Compound; Space group; Case; lab value; Method; Remark; Volume per atom [Å^3/atom]
ordered Mg0.5Hg0.5S; R3m; -3% biaxial strain in the (0001) plane; -; PBEsol; -; 23
Ga4PAs3; Pm; at 1.5 GPa; -; PBEsol+D3; -; 22
L12 Cu3Ag; Pm-3m; +2% biaxial strain in the (001) plane; -; TPSS; -; 13
chromium silicide CrSi; P63/mmc; no spin; CrSi (P213): volume 12.33 Å³/atom (diffraction); PBE; -; 16
cadmium tin oxide CdSnO3; R32; -1.5% biaxial strain in the (11-20) plane; -; MACE-MPA-0+D3(BJ) (machine-learned potential); -; 13
ordered Mg0.25Hg0.25Zn0.5S; P3m1; -; -; PBE; -; 23
tin zirconium germanide SnZrGe2; P-4m2; -; -; MACE-MPA-0 (machine-learned potential); -; 30
calcium iron hafnium oxide CaFe2HfO6; R32; -; -; PBEsol; -; 10
Ca2FeSbO6; P21/m; +4.5% biaxial strain in the (100) plane; -; MACE-MPA-0 (machine-learned potential); not the ground state; 13
cadmium manganese oxide CdMnO2; P3m1; -; -; PET-OMat-S (machine-learned potential); -; 16
Ni2CuAl3; Pm; +1.5% biaxial strain in the (100) plane; -; EAM (force field); doubtful: it relaxed to a cell whose proportions differ from the given one's by over 8%; 14
yttrium scandium oxide YSc3O6; R3; -; -; PBEsol; -; 13
zirconium titanium hafnium silicide Zr2Ti2Hf3Si5; C2; at 3 GPa; -; PBEsol; -; 17
bismuth indium nitride Bi2InN3; P-3m1; -; -; PBE; -; 16
Ge; Ia-3; -; Ge (Fd-3m): volume 22.63 Å³/atom (298 K, diffraction); PET-OMAD-S (machine-learned potential); -; 21
2H-MoTe2; -; +2% biaxial strain in the (0001) plane; unstrained MoTe2 (P63/mmc): volume 24.96 Å³/atom (diffraction); rev-vdW-DF2; -; 26
nickel mercury boride Ni7Hg5B3; Pmma; -; -; PBE; -; 13
NaScF4; P-6; -; NaScF4 (P31): volume 12.50 Å³/atom (293 K, diffraction); PET-OMat-S (machine-learned potential); -; 11
ordered W0.75Mo0.25O3; I4mm; -; -; PET-OMAD-S (machine-learned potential); -; 14
Sn2ZrS6; P-3m1; -; -; LDA; -; 22
silver copper chloride AgCuCl2; P3m1; at 2 GPa; -; PBE+D4; -; 21
HfSnZr2O6S2; Fmm2; -; -; PBEsol; -; 14
AlB7N8; Cmm2; -2% uniaxial strain along [001]; -; PBE+D3(BJ); -; 9
titanium niobium oxide TiNbO4; Pmn21; -; -; PBE; -; 11